DFT results

PBE0@PBE run on 10H-PbI2 (P3m1, No. 156), two-dimensional crystal, N = 2 layers finished: computed direct band gap = 3.851 eV; vs experiment: PbI2 (R-3m): band gap 2.8 eV (film, 2 layers, scanning tunnelling spectroscopy)
HSE06@PBE run on Ge2BiSb3Te8 (Pm, No. 6) (remark: doubtful: the step to a band edge, which was taken from another method's bands, may not hold here) finished: computed direct band gap = 0.493 eV
PBE+D3(BJ) run on ordered SnS1.5Se0.5 (Cm, No. 8), two-dimensional crystal, layer count 1 finished: computed direct band gap = 1.135 eV
PBE+D3(BJ) run on ordered In0.5Ga0.5S (P3m1, No. 156), two-dimensional crystal, N = 2 layers finished: computed direct band gap = 1.564 eV